When Cs2Pb2Cl3IBr2 [Pmm2] is calculated with r2SCAN+SOC (remark: doubtful: it includes the strain energy of another functional's geometry), the formation energy is -1.6 eV/atom.
We ran MACE-MPA-0 (machine-learned potential) on a (010)-oriented surface of orthorhombic TiSiO4 [Cmmm, No. 65] (12.7 Å thin film) and found that its E_surf is 0.7 J/m2.
When Br substituting for S in Hf2SSe2Te [P3m1] (under +1.2% of biaxial strain in the (0001) plane (on the ordered crystal's own axes), 1 in 4) is calculated with PBEsol, the N(E) within ~0.4 eV of E_F is 0.258 states/eV per atom.
As measured, PdSeO3 (P21/m) has an optical gap of 2.71 eV (nanostructure, 2 layers, UV-vis absorption). When an isolated sheet of monoclinic PdSeO3 [P21/m, No. 11] (1 layer thick) is calculated with optB88-vdW, the calculated band gap is 1.0 eV.
We ran vdW-DF-cx on a (001)-oriented surface of orthorhombic HfZr2CN2 [Immm, No. 71] (9.8 Å thin film) (remark: doubtful: it includes the strain energy of another functional's geometry) and found that its E_surf is 2.8 J/m2.
We ran HSE06@PBE on Sn3ZnO4 [Pmm2] and found that its calculated smallest direct gap is 2.286 eV.
When monoclinic TiSnPtSe6 [Cm, No. 8] is calculated with PET-OMat-S+D3(BJ) (machine-learned potential), the formation energy is -0.6 eV/atom.
When a Sn_As center (next to 1 As, 2 Ni and 1 Pt) in monoclinic NiPtAs4 [P21/c, No. 14] (substituted fraction x = 1/16) is calculated with PBE (remark: doubtful: it includes the strain energy of another functional's geometry), the ΔE_sub is 0.6 eV.
When hexagonal Sn3Ge3N8 [P-6, No. 174] is calculated with PBE, the a-axis length is 8.512 Å and the c-axis length is 3.278 Å.
As measured, VO2 (P21/c) has a work function of 4.81 eV. We ran PBEsol on the (100) surface of rutile VO2 [P42/mnm] (11.3 Å film) and found that its electron work function is 5.7 eV.
In the lab, BN (F-43m) shows a volume of 5.91 Å³/atom (diffraction). When BN [P-6m2] is calculated with LDA, the V/N is 9 Å3/atom.
When the (110) surface of Al2PAs [Pmn21] (6.8 Å film) is calculated with HSE06@PBE, the ionization potential is 6.0 eV.